Calculated properties

[PET-OMat-S+D3(BJ) (machine-learned potential)] monoclinic W2MoS3Se3 [Cm]: average volume per atom = 19 A^3/atom
[PBEsol] cubic HfFe2 [Fd-3m] (remark: doubtful): stiffness matrix element C11 = 276.4 GPa, stiffness matrix element C12 = 137.4 GPa, Voigt-Reuss-Hill Poisson ratio ν_VRH = 0.294, longitudinal sound velocity v_l (polycrystalline) = 5.046 km/s
[GFN1-xTB (tight binding)] hexagonal AlB3N4 [P-6m2], at 0.5 GPa: calculated energy band gap = 0.0 eV
[PBEsol] B2 ScRu [Pm-3m]: near-Fermi-level density of states (DOS, window half-width ≈ 0.2 eV) = 0.902 states/eV per atom, mean Fermi velocity ⟨v_F⟩ = 5.301 10⁵ m/s, temperature of fusion (T_fus) = 1878 K; vs measured: melting point = 2473 K (B2)
[PBEsol] CoPt [P63/mmc], spins alternating (10-10) planes: crystallographic density D_x = 16.16 g cm⁻³, average nearest-neighbour interatomic distance = 2.585 Å; vs measured: CoPt (P4/mmm): density = 15.5 g/cm³
[PBEsol] B2 FeCo [Pm-3m]: near-Fermi-level density of states (DOS, window half-width ≈ 0.2 eV) = 0.760 states/eV per atom, mean Fermi velocity ⟨v_F⟩ = 3.704 10⁵ m/s, spin polarisation of the electronic states near the Fermi level = -59.31 %, polycrystalline shear modulus in the Voigt-Reuss-Hill approximation = 98.68 GPa, Hill-averaged Young's modulus = 256.8 GPa, stiffness matrix element C11 = 290.4 GPa
[SevenNet-l3i5 (machine-learned potential)] orthorhombic PbMg2SeTe2 [Imm2], under uniaxial strain of -1% in the [010] direction: strain energy = 0.276 meV per atom, σ_uniaxial (tensile > 0) = -0.247 GPa
[PBE+D3] CeCuSn [P63mc], on the lattice of CeAgSn: magnetic moment per atom = 0.3 μB/atom; vs measured: unstrained CeCuSn (P63mc): saturation moment per atom = 0.3333 μB (in a saturating field, 5 K, VSM magnetisation at 80 kOe)
[PBE] trigonal LaGdO3 [P3m1], under biaxial strain of +1% in the (0001) plane: average volume per atom = 16 A^3/atom
[HSE06@PBE] monoclinic ordered In0.5Ga0.25Al0.25N [Pc], under biaxial strain of +1.6% in the (001) plane: calculated energy band gap = 1.8 eV
[rev-vdW-DF2] rhombohedral Zr2Si [R-3m]: stiffness matrix element C13 = 81.18 GPa, stiffness matrix element C33 = 147.7 GPa, stiffness matrix element C44 = 71.44 GPa
[PET-OMAD-S+D3(BJ) (machine-learned potential)] PtSn2Nb2S10 [Cm] (remark: without LO-TO splitting): maximum zone-center phonon frequency (no LO-TO splitting) = 356 1/cm
[HSE03] rhombohedral La2ScAlO6 [R-3], cell parameters taken from Y2ScAlO6: calculated energy band gap = 6.0 eV
[PBE] tetragonal ordered Ge0.2Si0.8C [I-4m2]: minimum optical phonon frequency ω_min at the Γ point (imaginary modes negative) = 182.6 1/cm
[MACE-MPA-0 (machine-learned potential)] tetragonal Pb2GaNbO6 [P4/mmm]: bulk modulus B_0 = 160 GPa
[PBE] monoclinic H2PbNi2As2O10 [C2/m] (remark: not the ground state): avg. NN distance at the Ni site (6 neighbors) = 1.983 Å